First-principles data

Compound  Space group  System  Theory  Remark  Result  lab value
Ba2OTe  P4/nmm  -3% biaxial strain in the (001) plane  hybrid DFT (HSE06)  -  optical absorption threshold at 10 per micron 3.701 eV; reflectance R at λ = 589 nm 15.74 %; refractive index n (λ = 589 nm) 2.315; extinction coefficient at 589 nm 0.000; refractive index n (λ = 193 nm) 2.052; extinction coefficient at 193 nm 1.487  -
Sn4SO7  R3  -  SG4  -  optical absorption threshold at 10 per micron 2.724 eV; reflectance R at λ = 589 nm 21.10 %; refractive index n (λ = 589 nm) 2.658; extinction coefficient at 589 nm 0.306; refractive index n (λ = 193 nm) 2.392; extinction coefficient at 193 nm 1.019  -
SbN9  R-3  at 2 GPa  HSE12s  -  optical absorption threshold at 10 per micron 4.424 eV; reflectance R at λ = 589 nm 15.14 %; refractive index n (λ = 589 nm) 2.274; extinction coefficient at 589 nm 0.000; refractive index n (λ = 193 nm) 2.135; extinction coefficient at 193 nm 1.240  -
rhombohedral Ba2BiTaO6  -  -  hybrid DFT (HSE06)  -  optical absorption threshold at 10 per micron 4.280 eV; reflectance R at λ = 589 nm 13.79 %; refractive index n (λ = 589 nm) 2.181; extinction coefficient at 589 nm 0.000; refractive index n (λ = 193 nm) 2.672; extinction coefficient at 193 nm 1.082  -
zinc monoxide  P3m1  -  rMS-RPBEl  -  optical absorption threshold at 10 per micron 2.644 eV; reflectance R at λ = 589 nm 13.46 %; refractive index n (λ = 589 nm) 2.069; extinction coefficient at 589 nm 0.381; refractive index n (λ = 193 nm) 2.044; extinction coefficient at 193 nm 0.572  ZnO (hexagonal, P63mc): refractive index = 2.02 (anisotropic)
ScHSSe  Cmc21  +3% biaxial strain in the (010) plane, other dimensions held  HSEsol  -  optical absorption threshold at 10 per micron 3.109 eV; reflectance R at λ = 589 nm 17.81 %; refractive index n (λ = 589 nm) 2.460; extinction coefficient at 589 nm 0.000; refractive index n (λ = 193 nm) 1.640; extinction coefficient at 193 nm 1.322  -
BaCaAl2O5  Cm  -  sX-LDA  -  optical absorption threshold at 10 per micron 5.243 eV; reflectance R at λ = 589 nm 10.18 %; refractive index n (λ = 589 nm) 1.937; extinction coefficient at 589 nm 0.000; refractive index n (λ = 193 nm) 2.271; extinction coefficient at 193 nm 0.219  -
high-pressure clinoenstatite (MgSiO3)  C2/c  +1% biaxial strain in the (100) plane  DFT (r2SCAN)  -  optical absorption threshold at 10 per micron 7.225 eV; reflectance R at λ = 589 nm 6.107 %; refractive index n (λ = 589 nm) 1.657; extinction coefficient at 589 nm 0.000; refractive index n (λ = 193 nm) 1.886; extinction coefficient at 193 nm 0.053  unstrained MgSiO3 (clinoenstatite): refractive index = 1.66 (at 589 nm, single listed index)
LiSbO2  P4/nmm  -  MGGAC  -  optical absorption threshold at 10 per micron 1.618 eV; reflectance R at λ = 589 nm 19.97 %; refractive index n (λ = 589 nm) 2.340; extinction coefficient at 589 nm 0.735; refractive index n (λ = 193 nm) 1.487; extinction coefficient at 193 nm 1.208  -
MgGa2SiO6  R3  -  hybrid DFT (HSE06)  -  optical absorption threshold at 10 per micron 6.537 eV; reflectance R at λ = 589 nm 8.114 %; refractive index n (λ = 589 nm) 1.797; extinction coefficient at 589 nm 0.000; refractive index n (λ = 193 nm) 2.084; extinction coefficient at 193 nm 0.133  -
Cs2AlGaC4O12  P-1  -1% uniaxial strain along [100]  DFT (PBEsol)  -  optical absorption threshold at 10 per micron 5.189 eV; reflectance R at λ = 589 nm 7.669 %; refractive index n (λ = 589 nm) 1.766; extinction coefficient at 589 nm 0.000; refractive index n (λ = 193 nm) 2.155; extinction coefficient at 193 nm 0.550  -
Pb3SeTe2  I4/mmm  -  hybrid DFT (HSE06)  -  optical absorption threshold at 10 per micron 1.620 eV; reflectance R at λ = 589 nm 58.94 %; refractive index n (λ = 589 nm) 6.628; extinction coefficient at 589 nm 2.527; refractive index n (λ = 193 nm) 1.162; extinction coefficient at 193 nm 1.173  -
Ba3As2S8  P-3m1  +1.5% biaxial strain in the (0001) plane, other dimensions held  DD-r²SCANH  -  optical absorption threshold at 10 per micron 4.362 eV; reflectance R at λ = 589 nm 14.68 %; refractive index n (λ = 589 nm) 2.242; extinction coefficient at 589 nm 0.000; refractive index n (λ = 193 nm) 2.908; extinction coefficient at 193 nm 1.025  -
MgCd2Zn2O5  I-4m2  +1.6% biaxial strain in the (001) plane  r²SCAN+rVV10  -  optical absorption threshold at 10 per micron 2.567 eV; reflectance R at λ = 589 nm 13.08 %; refractive index n (λ = 589 nm) 2.044; extinction coefficient at 589 nm 0.374; refractive index n (λ = 193 nm) 1.920; extinction coefficient at 193 nm 0.560  -
CsMgZn3As3  Pmm2  on the lattice of CsCdZn3As3  hybrid DFT (HSE06)  -  optical absorption threshold at 10 per micron 2.607 eV; reflectance R at λ = 589 nm 31.17 %; refractive index n (λ = 589 nm) 3.522; extinction coefficient at 589 nm 0.143; refractive index n (λ = 193 nm) 1.165; extinction coefficient at 193 nm 2.398  -
silicon(IV) bromide  C2/c  -  r²SCAN+D3(BJ)  -  optical absorption threshold at 10 per micron 5.069 eV; reflectance R at λ = 589 nm 9.129 %; refractive index n (λ = 589 nm) 1.866; extinction coefficient at 589 nm 0.000; refractive index n (λ = 193 nm) 2.598; extinction coefficient at 193 nm 0.526  -
tetragonal strontium tin oxide  I4/mcm  -3.6% uniaxial strain along [110]  revM06  -  optical absorption threshold at 10 per micron 6.826 eV; reflectance R at λ = 589 nm 7.799 %; refractive index n (λ = 589 nm) 1.775; extinction coefficient at 589 nm 0.000; refractive index n (λ = 193 nm) 2.063; extinction coefficient at 193 nm 0.030  -
SrPbMgH6  P3m1  +3.6% shear strain between [0001] and [1-100]  mBJ  -  optical absorption threshold at 10 per micron 3.787 eV; reflectance R at λ = 589 nm 16.61 %; refractive index n (λ = 589 nm) 2.376; extinction coefficient at 589 nm 0.000; refractive index n (λ = 193 nm) 1.589; extinction coefficient at 193 nm 1.515  -
In2Si2O7  C2/m  at 10 GPa  GW (G0W0 from HSE06)  -  optical absorption threshold at 10 per micron 7.710 eV; reflectance R at λ = 589 nm 6.067 %; refractive index n (λ = 589 nm) 1.654; extinction coefficient at 589 nm 0.000; refractive index n (λ = 193 nm) 1.842; extinction coefficient at 193 nm 0.028  -
ZrPt2S4Se2  P3m1  -  PBEsol0  -  optical absorption threshold at 10 per micron 2.327 eV; reflectance R at λ = 589 nm 38.59 %; refractive index n (λ = 589 nm) 4.278; extinction coefficient at 589 nm 0.095; refractive index n (λ = 193 nm) 2.093; extinction coefficient at 193 nm 1.230  -
Ca3In2O6  I4/mmm  -  RS-DDH  -  optical absorption threshold at 10 per micron 4.630 eV; reflectance R at λ = 589 nm 9.009 %; refractive index n (λ = 589 nm) 1.858; extinction coefficient at 589 nm 0.000; refractive index n (λ = 193 nm) 2.166; extinction coefficient at 193 nm 0.271  -
HfTi2S4Se2  P-3m1  on the lattice of HfZr2S4Se2  HSE06+D3(BJ)  -  optical absorption threshold at 10 per micron 1.215 eV; reflectance R at λ = 589 nm 35.02 %; refractive index n (λ = 589 nm) 3.565; extinction coefficient at 589 nm 1.051; refractive index n (λ = 193 nm) 1.836; extinction coefficient at 193 nm 1.375  -
InNbP2O8  C2/m  -  EV93  -  optical absorption threshold at 10 per micron 3.392 eV; reflectance R at λ = 589 nm 12.01 %; refractive index n (λ = 589 nm) 2.060; extinction coefficient at 589 nm 0.000; refractive index n (λ = 193 nm) 1.446; extinction coefficient at 193 nm 0.855  -
AgNCO  Pm  -  r²SCAN50  -  optical absorption threshold at 10 per micron 6.343 eV; reflectance R at λ = 589 nm 10.11 %; refractive index n (λ = 589 nm) 1.932; extinction coefficient at 589 nm 0.000; refractive index n (λ = 193 nm) 2.583; extinction coefficient at 193 nm 0.196  -
Cs4Sn2Cl4IBr3  Amm2  -  MGGAC  doubtful: the k-mesh, or the interpolation on it, may be too coarse  optical absorption threshold at 10 per micron 2.197 eV; reflectance R at λ = 589 nm 16.82 %; refractive index n (λ = 589 nm) 2.352; extinction coefficient at 589 nm 0.271  -
Mg2Zn2SSe3  P-421m  -  DFT (PBEsol)  -  optical absorption threshold at 10 per micron 3.279 eV; reflectance R at λ = 589 nm 22.86 %; refractive index n (λ = 589 nm) 2.829; extinction coefficient at 589 nm 0.085; refractive index n (λ = 193 nm) 2.160; extinction coefficient at 193 nm 1.887  -
BeHg3SeTe3  Amm2  at 2 GPa  TASK  -  optical absorption threshold at 10 per micron 2.074 eV; reflectance R at λ = 589 nm 31.09 %; refractive index n (λ = 589 nm) 3.441; extinction coefficient at 589 nm 0.500; refractive index n (λ = 193 nm) 2.189; extinction coefficient at 193 nm 1.632  -
AgCuO2  P21/c  -  TASK  doubtful: so small a gap may close between the k-points  optical absorption threshold at 10 per micron 0.584 eV; reflectance R at λ = 589 nm 47.27 %; refractive index n (λ = 589 nm) 2.785; extinction coefficient at 589 nm 2.608; refractive index n (λ = 193 nm) 1.509; extinction coefficient at 193 nm 1.019  -
CsKGe2As2  P3m1  -  DFT (r2SCAN)  -  optical absorption threshold at 10 per micron 1.805 eV; reflectance R at λ = 589 nm 34.81 %; refractive index n (λ = 589 nm) 3.646; extinction coefficient at 589 nm 0.887; refractive index n (λ = 193 nm) 1.179; extinction coefficient at 193 nm 1.993  -
FrLiHgS2  I-4m2  on the lattice of FrLiHgSe2  DFT (PBEsol)  -  optical absorption threshold at 10 per micron 2.132 eV; reflectance R at λ = 589 nm 24.24 %; refractive index n (λ = 589 nm) 2.865; extinction coefficient at 589 nm 0.435; refractive index n (λ = 193 nm) 2.140; extinction coefficient at 193 nm 1.611  -
Cd2SeS  Pmc21  -  hybrid DFT (HSE06)  -  optical absorption threshold at 10 per micron 3.522 eV; reflectance R at λ = 589 nm 18.99 %; refractive index n (λ = 589 nm) 2.515; extinction coefficient at 589 nm 0.252; refractive index n (λ = 193 nm) 2.144; extinction coefficient at 193 nm 1.377  Cd2SeS (alloy, P63mc): refractive index = 2.35 (film, transmission)
perovskite cadmium metatitanate  Pnma  +0.8% uniaxial strain along [001]  DFT (r2SCAN)  -  optical absorption threshold at 10 per micron 3.003 eV; reflectance R at λ = 589 nm 21.63 %; refractive index n (λ = 589 nm) 2.739; extinction coefficient at 589 nm 0.000; refractive index n (λ = 193 nm) 1.815; extinction coefficient at 193 nm 1.178  -